{"formula": "WC-type NbN", "case": "under +4.5% shear between [11-20] and [1-100]", "xc": "OFR2", "computed band gap [eV]": 0.00, "lab value": "unstrained NbN (Fm-3m): band gap 0 eV (a metal, no gap)"}
{"formula": "MgMnO3", "sg": "R-3", "xc": "LDA", "remark": "not the ground state", "computed band gap [eV]": 1.44}
{"formula": "β-InSe", "xc": "DD-r2SCANH", "computed band gap [eV]": 1.65, "lab value": "band gap 1.34 eV (single crystal, 17 K, optical absorption edge)"}
{"formula": "MoWSi4", "sg": "Cmmm", "xc": "rev-vdW-DF2", "computed band gap [eV]": 0.00}
{"formula": "LaCu2SnGe", "sg": "I4mm", "xc": "HSE06", "computed band gap [eV]": 0.00}
{"formula": "Sc2O2Se", "sg": "P-3m1", "xc": "PBEsol", "computed band gap [eV]": 0.98}
{"formula": "In2Ga2AlAs3P2", "sg": "Cm", "xc": "r²SCAN", "computed band gap [eV]": 1.11}
{"formula": "marcasite FeTe2", "sg": "Pnnm", "case": "pressurized to 1.5 GPa", "xc": "r²SCAN", "computed band gap [eV]": 0.39, "lab value": "FeTe2 (marcasite, Pnnm) at ambient pressure: band gap 0.92 eV (polycrystal, thermal gap, from data above 600 K)"}
{"formula": "layered LiNbO2", "case": "+3% [11-20] uniaxial strain", "xc": "MN12-SX", "computed band gap [eV]": 2.20}
{"formula": "TiZnAl", "sg": "Immm", "xc": "vdW-DF-cx", "computed band gap [eV]": 0.00}
{"formula": "Mg3Zn5Ge4", "sg": "P-43m", "xc": "HSE06", "computed band gap [eV]": 0.00}
{"formula": "LaAgPb", "sg": "P6_3mc", "xc": "HSE06", "computed band gap [eV]": 0.00}
{"formula": "SnO2", "sg": "P3_221", "xc": "PBEsol", "computed band gap [eV]": 1.70, "lab value": "SnO2 (phase not stated): band gap 3.6 eV (bulk, approximate)"}
{"formula": "Li3AsSe3S", "sg": "Cm", "xc": "r²SCAN", "computed band gap [eV]": 1.86}
{"formula": "RbMgTeI", "sg": "P3m1", "xc": "LDA", "computed band gap [eV]": 2.44}
{"formula": "Ga3Al2P3Sb2", "sg": "Imm2", "case": "-3% biaxial strain in the (001) plane", "xc": "PBE0", "computed band gap [eV]": 1.27}